K2NaB3F12 (P2_13, no. 198) by r2SCAN+rVV10 -> atomic volume 15.3 Å^3/atom
NbBiBa2O6 (R-3, no. 148) by DFT-r2SCAN -> atomic volume 15.8 Å^3/atom
TiCa4N4 (P-1, no. 2) by DFT-PBEsol -> atomic volume 15.3 Å^3/atom; vs experiment: volume 15.77 Å³/atom (diffraction)
Ca2Ge3 (P4/mbm, no. 127) by DFT-r2SCAN -> atomic volume 22.9 Å^3/atom